Simulation summary

Ca2PbF6 in P-62m, #189
functional: HSE06 hybrid DFT
calculated band gap Eg: 6.33 eV

K4BeP2 in R-3m, #166
functional: r2SCAN meta-GGA
calculated band gap Eg: 1.55 eV

La2MoO6 in I-42m, #121
functional: r2SCAN meta-GGA
calculated band gap Eg: 3.97 eV
observed: band gap 3.65 eV (powder, absorption edge from reflection spectrum)

TlBiS2 in R-3m
functional: HSE06 with spin-orbit coupling
calculated band gap Eg: 0.26 eV
observed: band gap 0.4 eV

SrCa2Bi2 in Pnma, #62
functional: r2SCANh
calculated band gap Eg: 0.99 eV

FeNiSi2 in Fm-3m, no spin
functional: r2SCAN meta-GGA
calculated band gap Eg: 0.00 eV

Pd3TeO6 in P-3m1, #164
functional: HSE06+D3
calculated band gap Eg: 2.21 eV

MnZrO3 in R3c, #161
functional: HSE06 hybrid DFT
calculated band gap Eg: 4.54 eV

Li2WS4 in I-4, #82
functional: r2SCAN meta-GGA
calculated band gap Eg: 2.17 eV

KLaTiO4 in P4/nmm, #129
functional: HSE06 hybrid DFT
calculated band gap Eg: 4.12 eV
observed: band gap 4.09 eV (powder)

Ir3Al3Ge4 in Im-3m, #229
functional: DFT (PBE)
calculated band gap Eg: 0.00 eV

Gd2ZnAl3 in P63/mmc, #194
functional: DFT (PBE)
calculated band gap Eg: 0.00 eV

LaIBr in P63mc, #186
functional: r2SCAN+rVV10
calculated band gap Eg: 0.77 eV

LuCuSe2 in P3m1
functional: r2SCAN meta-GGA
calculated band gap Eg: 1.42 eV

KBaGaTe5 in I4/mcm, #140
functional: HSE06 hybrid DFT
calculated band gap Eg: 1.02 eV

La2Ce2Al3O10 in I4/mmm, #139
functional: DFT (PBE)
calculated band gap Eg: 0.00 eV